With PET-MAD-S 1.6+D3(BJ) (machine-learned potential), we obtain for half-Heusler titanium cobalt antimonide (-1.2% uniaxial strain along [110]) a ΔE vs. the undeformed cell of 1.519 meV/atom and a uniaxial stress σ (positive in tension) of -2.487 GPa. Calculations on a freestanding sheet of HfSeTe (+3.6% biaxial strain in its plane) with r2SCAN yield a VBM depth below vacuum of 5.3 eV. With r2SCAN, we obtain for In3Mn3V2O14 in No. 157 a net magnetic moment μ of 0.5 μB/atom. Calculations on PtRu2CoSi4 in No. 6 with SevenNet-0 (machine-learned potential) yield a formation energy of -0.7 eV atom⁻¹. Calculations on La2Zr2O7 in Fd-3m (-0.5% uniaxial strain along [111]) with PBEsol yield a V/N of 14 Å^3/atom. In experiments on unstrained La2Zr2O7 (Fd-3m), the volume is 14.26 Å³/atom (diffraction). With HSE06@PBE, we obtain for WGe2SiO8 in No. 5 a calculated direct gap E_g,dir of 2.968 eV. Calculations on CdHgZnSe3 in P3m1 with PBE yield a formation energy of -0.5 eV atom⁻¹. With PBE, we obtain for ZrSiC2 in No. 186 an elastic stiffness constant C13 of 114.7 GPa, an elastic stiffness constant C33 of 250.8 GPa, an elastic stiffness constant C44 of 20.88 GPa, a ν_VRH of 0.363, a longitudinal sound velocity v_l (polycrystalline) of 7.058 km/s and a v_t (polycrystal) of 3.277 km/s. With revPBE+D3, we obtain for α-magnesium chloride in No. 166 a K_0 of 25 GPa. With PBEsol, we obtain for Pb4C3Ge in No. 38 a crystal density of 9.026 g/cm3, a mean distance to the closest neighbouring atom of 2.354 angstrom, a unit-cell edge length a of 3.838 angstrom, a lattice parameter b of 7.953 angstrom, a unit-cell parameter c of 11.30 angstrom and an average distance from the Pb site to the atoms in its nearest-neighbour shell of 2.356 angstrom. Calculations on hafnium oxide in No. 87 with PBEsol yield an elastic stiffness constant C44 of 31.33 GPa, a ν_VRH of 0.316, a longitudinal sound velocity v_l (polycrystalline) of 4.539 km/s, a v_t (polycrystal) of 2.354 km/s and a θ_D from elastic constants of 325.2 K. In the lab, HfO2 (P21/c) shows a Debye temperature of 484 K (polycrystal, from elastic constants, from sonic-resonance elastic moduli). In the lab, HfO2 (phase not stated) shows a Poisson's ratio of 0.2. Calculations on Li7BiO6 in No. 146 with PBE0@PBE yield a calculated energy gap of 4.5 eV. Calculations on SrSnBi2 in No. 139 with PBEsol yield a N(E) within ~0.2 eV of E_F of 0.593 states/eV per atom. With PBEsol, we obtain for TaAl in No. 65 a N(E) within ~0.2 eV of E_F of 0.343 states/eV per atom, an avg. Fermi velocity v_F of 5.811 10⁵ m/s, a polycrystalline shear modulus in the Voigt-Reuss-Hill approximation of 70.75 GPa, a polycrystalline Young's modulus (Hill) of 185.1 GPa, a ν_VRH of 0.308 and a longitudinal sound velocity v_l (polycrystalline) of 4.934 km/s. With rVV10, we obtain for SnPbGe2Se4 in No. 6 (+2.25% biaxial strain in the (001) plane) a unit-cell edge length a of 4.625 angstrom, a lattice parameter b of 4.242 angstrom, a unit-cell parameter c of 11.52 angstrom, a crystal density of 5.782 g/cm3, a mean distance to the closest neighbouring atom of 2.726 angstrom and a minimum distance from Se to its nearest neighbors of 2.579 angstrom. With r2SCAN, we obtain for dimanganese phosphide in No. 189 (no spin) (remark: doubtful: the average over energy may be far from the value at the Fermi level itself, and can even change the other way) a N(E) within ~0.2 eV of E_F of 0.971 states/eV per atom. With r2SCAN, we obtain for HfCoSi2 in Pmmm a formation energy of -0.3 eV atom⁻¹. With rSCAN, we obtain for InAlP2 in No. 115 (-0.5% biaxial strain in the (001) plane) a calculated energy gap of 1.9 eV. Experimentally, In0.5Al0.5P (zincblende random alloy, F-43m) has a smallest direct gap of 2.6 eV (film, low-temperature optical absorption). Calculations on GeSiO4 in No. 18 (-1.2% biaxial strain in the (100) plane) with PET-OMAD-S (machine-learned potential) yield a V/N of 8 Å^3/atom. With r2SCAN, we obtain for NbWTa2S3Te3Se2 in No. 156 (-1% biaxial strain in the (0001) plane) a N(E) within ~0.4 eV of E_F of 0.603 states/eV per atom. Calculations on ZrTaNb2N4 in No. 187 (-1.5% uniaxial strain along [0001]) with PBEsol yield a N(E) within ~0.2 eV of E_F of 0.233 states/eV per atom, a ΔE vs. the undeformed cell of 4.742 meV/atom and a uniaxial stress σ (positive in tension) of -8.993 GPa. Calculations on strontium disilicide in No. 164 with PET-OMat-S (machine-learned potential) yield a K_0 of 54 GPa. Experiment gives SrSi2 (SrSi2 type, P4332) a bulk modulus of 50.3 GPa. Calculations on YScGa2O6 in No. 14 (-2% biaxial strain in the (001) plane) with LDA yield an electron effective mass of 0.40 m0. With PBEsol, we obtain for Cs2PbTe3 in No. 63 a formation energy of -0.7 eV atom⁻¹. With PBEsol, we obtain for GeTiO4 in No. 65 (remark: doubtful) a mean electronic dielectric constant ε_∞ of 6.080. Calculations on CrWN2 in P-6m2 with PET-OMat-S (machine-learned potential) (remark: not the ground state) yield a V/N of 10 Å^3/atom. Calculations on LiBaGaF6 in No. 149 with PBE yield a lowest zone-center optical phonon frequency (negative if imaginary) of 67.41 cm-1. Calculations on alpha-CdSO4 in Pmn21 (+3% biaxial strain in the (100) plane) with PBE yield a d_max from S to its first coordination shell of 1.519 angstrom and a lattice strain perpendicular to the (100) planes of -2.197 %. Calculations on Ru4GeSi3 in R3 with PBEsol yield a formation energy of -0.6 eV atom⁻¹. With PET-OMat-S (machine-learned potential), we obtain for Ta2TiN3 in No. 174 a K_0 of 261 GPa. Calculations on Sn2GeC in No. 115 (-1% biaxial strain in the (001) plane) with rSCAN (remark: doubtful) yield a N(E) within ~0.2 eV of E_F of 0.106 states/eV per atom. With PBE, we obtain for A15 trichromium silicide a V/N of 12 Å^3/atom. Experimentally, it has a volume of 11.81 Å³/atom (diffraction).